Compound	Symmetry	System	Method	Remark	V/N [Å³ per atom]	measured
ZrCo2Sn	I4/mmm, No. 139	-	BEEF-vdW	-	15.7	ZrCo2Sn (Fm-3m): volume = 15.13 Å³/atom (diffraction)
PtPdAgIn	Pmmm, No. 47	-	PBEsol	-	16.2	-
AgMnO2	C2/m, No. 12	(100) plane strained biaxially by -2%	r²SCAN	not the ground state	12.3	-
Ir2CuAl4	R-3m	-	HSEsol	-	14.3	-
CsGeP	P3m1, No. 156	-	r²SCAN	-	29.1	-
K2InBr5	C2, No. 5	-	MACE-MPA-0 (machine-learned potential)	-	42.1	-
RuAl7	P2/m, No. 10	-	MACE-MPA-0 (machine-learned potential)	-	15.4	-
InGa3PAs3	Amm2, No. 38	-	HSE06	-	23.6	-
Mo2Ag2Cu	I4mm	at 8 GPa	PBEsol	-	14.3	-
YNbN2	P6_3/mmc, No. 194	-	AM05	-	11.9	-
Sr4GeS5	I4/mmm, No. 139	-	WC	-	25.6	-
Hf2IrPd	I4/mmm, No. 139	-	vdW-DF-cx	-	17.4	-
CsKBe2Br6	Cm	-	PBEsol	-	31.4	-
epsilon-cobalt monosilicide	-	-1.5% strain applied along the [111] axis	vdW-DF2	-	11.5	-
FeO4	I-42m	at 6 GPa	HSE06+D3	-	11.5	-
manganese mononitride	I4/mmm, No. 139	-	HSE03	-	9.4	-
InGaAl3N5	R3m	+3% biaxial strain in the (0001) plane	PBEsol	-	12.1	-
Cr3Mo2WB6	C2, No. 5	-	MACE-MPA-0 (machine-learned potential)	-	9.3	-
ScAg2Al3	P6/mmm, No. 191	-	HSE03	-	18.0	-
MgZnTe2	P-4m2	-	PBEsol+D3(BJ)	-	29.4	-
CaAl2C2	P-3m1, No. 164	-	LAK	-	13.0	-
CaLaIn4	Imm2	-	vdW-DF2	-	31.2	-
V2TaSn	Cmcm, No. 63	-	MACE-MPA-0 (machine-learned potential)	-	16.7	-
TiNb7	P4/mmm	-	SevenNet-l3i5 (machine-learned potential)	-	18.1	-
PdAu2In	Fm-3m, No. 225	-	optB86b-vdW	-	17.6	-
3R beta-CuCNS	R3m, No. 160	-	PBEsol	-	16.6	CuCNS (Pbca): volume = 16.53 Å³/atom (diffraction)
Li4RaSb2	R-3m	-1% biaxial strain in the (0001) plane	HSEsol	-	24.4	-
YCu2Al	R-3m	-	SCAN	-	17.3	-
SnGeSi	C2/m	-0.8% biaxial strain in the (100) plane	GFN1-xTB (tight binding)	-	25.4	-
Ag2ZnTiTe4	I-4, No. 82	-	PBEsol	-	29.7	-
Ba4SeTe3	Pmmm	-	vdW-DF3-opt2	-	41.2	-
AlBAs2	P-4m2, No. 115	(001) plane strained biaxially by -0.5%	PBEsol	-	17.9	-